DFT results

SevenNet-0 (machine-learned potential) run on Mn2MoN (P-6m2) (remark: without LO-TO splitting) finished: top optical phonon = 416 cm-1
HSE06 run on HgMg₂S₂Te (P3m1, no. 156), +1% strain along the [0001] axis, no transverse cell relaxation finished: calculated band gap = 0.4 eV
B1WC run on O₇PbTi₃ (P2₁/m, no. 11), -1.5% [010] uniaxial strain finished: calculated smallest direct gap = 3.552 eV
PET-OMAD-S+D3(BJ) (machine-learned potential) run on As₂Bi₆Sc₃Y₅ (R-3m, no. 166) finished: volume = 26 Å³/atom
PET-OMat-S (machine-learned potential) run on Cu₂HfPdSc₂Zn₃ (Amm2, no. 38), (001) in-plane biaxial strain of +1.5% finished: volume = 17 Å³/atom
MACE-MPA-0 (machine-learned potential) run on NbV5 (Cmmm) finished: shear modulus (Hill average) = 20.32 GPa, Young's modulus (Hill average) = 58.55 GPa, Poisson's ratio (Hill average) = 0.441, longitudinal speed of sound in a polycrystal = 5.309 km/s, transverse speed of sound in a polycrystal = 1.731 km/s, elastic Debye temperature = 242.3 K
r2SCAN run on Cr2Se2ClI (Pmm2), +3% biaxial strain in the (001) plane, other dimensions held finished: largest spin moment on one atom = 3.200 μB
LDA run on O₈TaTi₂Zr (P422, no. 89) finished: net moment = 0.1 μB/atom
LDA run on Al₄Cu₃GeLa₂ (P-4m2, no. 115) finished: density of states within about 0.2 eV of the Fermi level = 0.428 states/eV per atom
N12 run on MoO₅P (C2/c, no. 15), at p = 6 GPa finished: volume = 11 Å³/atom; vs lab value: MoO5P (Cc) at ambient pressure: volume = 12.23 Å³/atom (300 K, diffraction)
PBEsol+SOC run on ilmenite NiO₃Ti (R-3, no. 148), at p = 8 GPa finished: largest spin moment on one atom = 1.484 μB, largest orbital moment on one atom, in size = 0.137 μB; vs lab value: NiO3Ti (R-3) at ambient pressure: ordered moment = 2.3 μB (for Ni, neutron diffraction)
HSE06 run on In₃Os (P4₂/mnm, no. 136) finished: mean electron mass = 0.51 m_e
r2SCAN run on F₂O₉Pb₂Ti₄ (C2/m, no. 12), (010) in-plane biaxial strain of -2% finished: longest distance from O to its first shell of neighbours = 2.035 Å, strain normal to the (010) plane = 1.426 %
PBEsol run on HgSSe₃Zn₃ (Cm, no. 8) finished: energy of formation = -0.6 eV/atom
PBEsol run on GeLi₂MnSe₄ (I-42m, no. 121) finished: energy of formation = -0.6 eV/atom
PBEsol run on Ni₅Pt₄ (I4/mmm, no. 139), (001) in-plane biaxial strain of +0.8% finished: net moment = 0.5 μB/atom
r2SCAN run on Ga₄PbSr₂Zn₃ (P-4m2, no. 115), +1.6% [110] uniaxial strain finished: mean transverse strain = -0.346 %
HSE06 run on AsBa₂BiPb (Cmc2₁, no. 36), lattice fixed to that of Ba₂HgAsBi finished: calculated smallest direct gap = 0.642 eV
r2SCAN run on C₃Si₂Sn₇ (P3m1, no. 156), at p = 4 GPa finished: change in volume = -6.641 %
rMS-RPBEl run on AlMn₃Ta₂ (P4/mmm, no. 123), (110) in-plane biaxial strain of -2.4% finished: net moment = 0.3 μB/atom
r²SCAN-L run on ThSi2-type YSi2 (I41/amd), +2.4% biaxial strain in the (001) plane finished: density of states within about 0.2 eV of the Fermi level = 0.466 states/eV per atom, energy relative to the unstrained cell = 4.025 meV/atom, mean in-plane stress, positive in tension = 0.579 GPa
PET-OMat-S (machine-learned potential) run on FeO₆Pb₂Sn (R-3, no. 148), R-3-ordered, unlike-pair fraction 0% (remark: doubtful: it includes the strain energy of another functional's geometry) finished: energy relative to the R3 order = -4.887 meV/atom
PBEsol+D3 run on In₂PbRb₂Sn (P4mm, no. 99) (remark: doubtful) finished: density of states within about 0.2 eV of the Fermi level = 0.223 states/eV per atom
r2SCAN run on Cu₅Mn₄Ni (P3m1, no. 156) (remark: not the ground state; doubtful) finished: energy of formation = 0.1 eV/atom
r2SCAN run on LaRh₂Si₂ (I4/mmm, no. 139) finished: density of states within about 0.4 eV of the Fermi level = 0.496 states/eV per atom, highest zone-centre vibration of the computed cell = 340.6 cm⁻¹
r²SCAN+D3(BJ) run on C₁₀H₁₀Cl₂HgN₆O₂ (P-1, no. 2), at p = 3 GPa finished: calculated band gap = 2.2 eV
r2SCAN run on Cs5AuO2Te (P4/mmm), -1.5% uniaxial strain along [001] finished: onset of strong absorption (10 per μm) = 2.708 eV, reflectance at 589 nm = 12.96 %, refractive index at 589 nm = 2.125, extinction coefficient at 589 nm = 0.022, refractive index at 193 nm = 1.470, extinction coefficient at 193 nm = 0.940
BEEF-vdW run on Ni2Mo2Si3Ge (P4mm) finished: volume = 13 Å³/atom
r²SCAN+D3(BJ) run on In₂Se₄Zn (R3m, no. 160) finished: energy of formation = -0.7 eV/atom
LDA run on rock-salt CTa, -0.8% [110] uniaxial strain finished: density of states within about 0.2 eV of the Fermi level = 0.312 states/eV per atom, mean Fermi velocity = 9.562 10⁵ m/s
PET-OMat-S (machine-learned potential) run on CuNiO2 (Pmmm), -0.5% uniaxial strain along [010] finished: volume = 11 Å³/atom
TASK run on 1T-HfS2 (P-3m1), +1% uniaxial strain along [0001] finished: hole mass (harmonic mean over directions) = 0.945 m_e